DFT results

| formula | symmetry | functional | volume per atom [A^3/atom] | experimental value |
|---|---|---|---|---|
| NiK2P2 | Cmcm | DFT-r2SCAN | 24.4 | volume = 24.76 Å³/atom (diffraction) |